Calculated properties

InAlAs2 (space group #156), -2% equibiaxial strain in (11-20) / DFT (r2SCAN) / theoretical direct gap Eg,dir: 1.210 eV
CsIO3 (space group #160), -1.6% equibiaxial strain in (0001) / HSE06@PBE / theoretical direct gap Eg,dir: 4.011 eV [expt.: unstrained CsIO3 (R3m): band gap = 4.2 eV (powder)]
CsTl2NbSe4 (space group #121) / hybrid DFT (HSE06) / theoretical direct gap Eg,dir: 3.012 eV
NiAs-type BaO (space group P63/mmc), -0.8% biaxial strain in the (11-20) plane / TASK / theoretical direct gap Eg,dir: 3.960 eV [expt.: unstrained BaO (NaCl type, Fm-3m): smallest direct gap = 3.98 eV (single crystal, 2 K, direct gap at X point)]
MgHg3S4 (space group #160), keeping the MgCd3S4 lattice / GW (G0W0@r2SCAN) / theoretical direct gap Eg,dir: 0.799 eV
Ba2Sr2Se3Te (space group #139), at 8 GPa / DFT-LDA / theoretical direct gap Eg,dir: 1.253 eV
GaAlSe2 (space group P-6m2) / DD-r2SCANH / theoretical direct gap Eg,dir: 2.729 eV / median optical transition energy E_med: 6.389 eV
CsYCl2Br2 (space group R3m) / DFT (PBEsol) / theoretical direct gap Eg,dir: 4.061 eV